[DFT (PBE)] Si3C2Ge (I-4m2): formation enthalpy = 0.17 eV atom⁻¹
[GFN1-xTB (tight binding)] InGaN2 (P3m1), at 8 GPa (remark: without LO-TO splitting): highest Γ-point phonon frequency = 524 1/cm
[DFT (PBE)] BSb, freestanding sheet: average nearest-neighbor distance ⟨dNN⟩ = 2.158 Å, out-of-plane distance between the outermost atoms = 0.000 Å, lattice parameter a = 3.738 Å, Sb-site bond length averaged over the 3 nearest neighbours = 2.158 Å
[DFT (PBE)] Ti-Ta-Co compound Ti3TaCo12 (R-3m) (remark: doubtful: it includes the strain energy of another functional's geometry): formation enthalpy = -0.16 eV atom⁻¹
[vdW-DF-C09] Ta3NbCr2N6 (tantalum niobium chromium nitride) (Pm), spins ferromagnetic (remark: doubtful: it includes the strain energy of another functional's geometry): formation enthalpy = -1.21 eV atom⁻¹
[DFT (PBE)] TbP (I4/mmm): magnetic moment per atom = 0.00 μ_B/atom
[HSE03] LiI (lithium iodide) (P63mc), -1.5% biaxial strain in the (0001) plane: calculated band gap = 5.28 eV; vs observed: LiI (P63mc): optical gap = 6.12 eV (film, exciton spectrum)
[PET-OMat-S (machine-learned potential)] TaW2N3 (tantalum tungsten nitride) (R32): formation enthalpy = -0.57 eV atom⁻¹
[DFT (PBEsol)] TiS2 (titanium sulfide) (P-3m1), +0.5% biaxial strain in the (0001) plane (remark: doubtful): DOS within ~0.2 eV of EF = 0.187 states/eV per atom
[DFT-LDA] VTaCSi (R3m), -2% uniaxial strain along [0001]: DOS within ~0.2 eV of EF = 0.821 states/eV per atom, mean Fermi velocity ⟨vF⟩ = 3.720 10⁵ m/s, energy relative to the unstrained structure = 2.533 meV atom⁻¹, uniaxial stress σ (positive in tension) = -3.321 GPa
[PET-OMat-S+D3(BJ) (machine-learned potential)] BiSb3Se3Te3 (R3m): lowest zone-centre optic mode frequency (negative when imaginary) = 20.59 1/cm
[DFT-LDA] ZrMoS4 (zirconium molybdenum sulfide) (P-6m2), -2.4% biaxial strain in the (0001) plane: average volume per atom = 18.0 Å³ per atom
[DFT (PBE)] V3Ga (Cmmm) (remark: doubtful): DOS within ~0.2 eV of EF = 1.197 states/eV per atom
[HSEsol] SnGeSe2, sheet, +1.2% biaxial strain in its plane: electron affinity = 3.88 eV
[TPSS] InSbS3 (R3m), on the lattice of InSbSe3: calculated band gap = 0.81 eV
[PET-OMAD-S (machine-learned potential)] TiMo3Ge8 (titanium molybdenum germanide) (Pm), -3% uniaxial strain along [100]: energy relative to the unstrained structure = 9.279 meV atom⁻¹, uniaxial stress σ (positive in tension) = -6.418 GPa
[LAK] B2 TiRu (Pm-3m): average volume per atom = 15.0 Å³ per atom; vs observed: volume = 14.42 Å³/atom (diffraction)
[DFT (PBE)] MgSiTa2O8 (P2): orientationally averaged effective hole mass (harmonic average) = 1.868 m₀
[HSE03] CuAu-ordered GaAlN2: calculated band gap = 3.94 eV
[PET-OMAD-S+D3(BJ) (machine-learned potential)] InAlPSb (Pmm2), -3% uniaxial strain along [001], other dimensions held: lowest zone-centre optic mode frequency (negative when imaginary) = 50.07 1/cm
[DFT (PBEsol)] W2MoO9 (tungsten molybdenum oxide) (Cmmm), +1.6% biaxial strain in the (001) plane: energy relative to the unstrained structure = 10.12 meV atom⁻¹, average in-plane stress (tensile positive) = 6.936 GPa
[DFT (PBE)] LaYSc2O6 (lanthanum yttrium scandium oxide) (P4/mmm): conduction-band effective mass = 0.63 m₀
[revTPSS] BAlSb2 (P-4m2): average volume per atom = 23.5 Å³ per atom
[DFT (PBEsol)] CdZn4O5 (cadmium zinc oxide) (I-4m2): calculated band gap = 0.24 eV